Simulation summary

When TlCl (Pm-3m) is measured, the zone-centre TO phonon is 63 cm⁻¹ (infrared reflectivity oscillator fit). r2SCANh gives TlCl (Pm-3m) (remark: without LO-TO splitting) a highest zone-center phonon frequency of 45 cm⁻¹.

Experimentally, V5O9 (P-1) has a volume of 10.09 Å³/atom (diffraction). AM05 gives Magnéli phase V5O9 a volume of 10 Å³ per atom.

PET-OMat (a learned potential that was trained on PBE), at its own relaxed structure and not DFT's gives Fe2MnSi (Fm-3m) a formation energy of -0.3 eV per atom.

In experiments on Na2B8O13 (P21/c), the formation enthalpy is -5902.8 kJ/mol (298 K). PBE+D3 predicts that Na2B8O13 (P21/c) has a formation energy of -2.4 eV per atom.